C$_{4}$H$_{5}$NO$_{3}$ (P2$_{1}$2$_{1}$2$_{1}$, No. 19), pressure: 3 GPa by HSE06+D3 => V/N 8.0 A^3/atom [experiment: C4H5NO3 (P212121) at ambient pressure: volume = 9.41 Å³/atom (133 K, diffraction)]
LaNiO$_{4}$ (P$\bar{1}$, No. 2) by DFT (PBEsol) => V/N 12.8 A^3/atom
Cu$_{3}$IrZn$_{8}$ (Pm$\bar{3}$m, No. 221) by hybrid DFT (HSE06) => V/N 16.6 A^3/atom
Mn$_{4}$Al$_{3}$ (I4/mmm, No. 139) by DFT (r2SCAN) => V/N 11.7 A^3/atom